Calculated properties

With PBE, we obtain for Hf3 Sb2 Ta3 (Pmm2) a density of 13.71 g/cm^3, an average nearest-neighbour interatomic distance of 2.786 angstrom, a unit-cell edge length a of 5.424 angstrom, a b-axis length of 5.435 angstrom, a length of lattice vector c of 5.430 angstrom and an average bond length from Hf to its 2 closest atoms of 2.717 angstrom.
With PBE, we obtain for an O5 Ta1 V1(100) slab (Pmn21) (5.6 Å thin film) an ionization potential of 6.38 eV.
With r2SCAN, we obtain for Ge1 Hf1 O8 Si1 Zr1 (I-4) (remark: doubtful: it includes the strain energy of another functional's geometry) a ΔHf of -3.14 eV per atom.
With AM05, we obtain for simple cubic Se (Pm-3m) an average volume per atom of 21.6 Å³ per atom. Experimentally, Se (P21/c) has a volume of 30.13 Å³/atom (diffraction).
With PBE0@PBE, we obtain for a CuPt-ordered InAlP2(11-20) slab (8.0 Å thin film) an electron affinity (EA) of 3.54 eV.
Calculations on a wurtzite AlP(10-10) slab (10.0 Å thin film) with HSE06@PBE yield an electron affinity (EA) of 3.61 eV.
With vdW-DF, we obtain for a Co3 Mn1(110) slab (Pmmm) (8.1 Å thin film) a density of states N(E) averaged over approximately EF ± 0.2 eV of 1.382 states/eV per atom, a near-EF spin polarization of -27.35 % and a largest single-site spin moment (m_max) of 3.775 Bohr magnetons.
Calculations on a sheet of GaSbSe2Te (R3m) (1 layer) with LDA (remark: doubtful: the gap is so narrow that the bands may be crossed or inverted) yield a calculated direct band gap of 0.856 eV.
Calculations on a sheet of YBiI6 (R3) (2 layers) with PBE+D3(BJ) yield a calculated bandgap of 2.97 eV.
With PBE+D3(BJ), we obtain for a sheet of Hf1 Te3 (P21/m) (1-layer) a ΔHf of -0.53 eV per atom.
With PBE+D3, we obtain for a sheet of SnO an electron affinity (EA) of 2.30 eV.
Calculations on an orthorhombic NiSi(010) slab (Pnma) (6.8 Å thin film) with PBE yield an E_vac − EF of 4.77 eV. In the lab, NiSi (Pnma) shows a work function of 4.82 eV.
With r2SCAN, we obtain for PbCdHgSeTe2 (Cm) a CBM effective mass of 0.25 m0.
Calculations on a Mo1 Ni1 Pt1(100) slab (Imm2) (4.0 Å thin film) with PET-OMat-S (machine-learned potential) yield a surface energy per unit area of 2.33 J m-2.
With rev-vdW-DF2, we obtain for a sheet of CrPt3Se8 (P2/m) (2 layers) a calculated bandgap of 0.00 eV.
Calculations on cubic LuCu5 with PBEsol yield a density of states N(E) averaged over approximately EF ± 0.4 eV of 0.491 states/eV per atom.
Calculations on alpha-MoCl3 with rev-vdW-DF2 yield a largest single-site spin moment (m_max) of 0.795 Bohr magnetons.
With optB88-vdW, we obtain for the (010) surface of SnSi3 (Fmm2) (19.3 Å film, hydrogen-capped) an ionization potential of 4.50 eV.
With LDA, we obtain for a neutral Zn vacancy in CdZnSeTe (P3m1) (36-atom cell, from the pure elements) (remark: doubtful: it includes the strain energy of another functional's geometry) an energy of formation of 2.14 eV.
With PBEsol, we obtain for Ba4 O12 Sn2 Ti1 Zr1 (I4/mmm) an E_mix (ref. Ba2TiSnO6 and Ba2ZrSnO6, both P4/mmm) of -2.433 meV atom⁻¹.
Calculations on the (001) surface of FeB-type MnB (Pnma) (4.1 Å film) with PBEsol (remark: doubtful) yield a net magnetization of 0.50 Bohr magnetons per atom.
Calculations on a sheet of S4 Se2 Sn3 (C2/m) (2-layer) with PET-MAD-S 1.6+D3(BJ) (machine-learned potential) yield a cleavage energy of 0.31 J m-2.
With PBE, we obtain for LiAg2Ge (Fm-3m) a density of states N(E) averaged over approximately EF ± 0.2 eV of 0.254 states/eV per atom and an avg. Fermi velocity vF of 9.873 10⁵ m/s.
Calculations on a Ni3 Sb2 Sn2(001) slab (C2/m) (10.1 Å thin film) with LDA yield an E_vac − EF of 4.45 eV.
Calculations on a Ga1 In1 N2(010) slab (Cm) (5.0 Å thin film) with PBEsol yield a surface energy per unit area of 1.60 J m-2.
With MACE-MPA-0 (machine-learned potential), we obtain for a substitutional indium impurity at the germanium site in Ge1 O8 Si1 Sn2 (P2) (on 1 of 4 sublattice sites) an energy of substitution of 1.56 eV.
Calculations on the (110) surface of B2 RuAl (Pm-3m) (8.4 Å film) with PBE yield a surface energy per unit area of 2.24 J m-2.
With PBE, we obtain for Cd6 S3 Se5 Zn2 (Cm) an average bond length from Zn to its 4 closest atoms of 2.506 angstrom.
With SevenNet-l3i5 (machine-learned potential), we obtain for a C1 Hf2 N2 Zr1(10-10) slab (P-3m1) (11.2 Å thin film) a surface energy per unit area of 2.57 J m-2.
With PET-OMAD-S (machine-learned potential), we obtain for Ge2 Se1 Sn1 Te2 (P3m1) a Hill-averaged shear modulus GH of 25.48 GPa, a polycrystalline Young's modulus (Hill) of 62.93 GPa, a single-crystal elastic constant C11 of 81.25 GPa, a single-crystal elastic constant C12 of 20.34 GPa, a single-crystal elastic constant C13 of 27.03 GPa and a single-crystal elastic constant C33 of 50.59 GPa.
Calculations on ScHfCo2In (Cmmm) with MACE-MPA-0 (machine-learned potential) yield a compression modulus of 107 GPa.
Calculations on Co1 O2 Pt1 (R-3m) with PBEsol yield an average volume per atom of 10.1 Å³ per atom.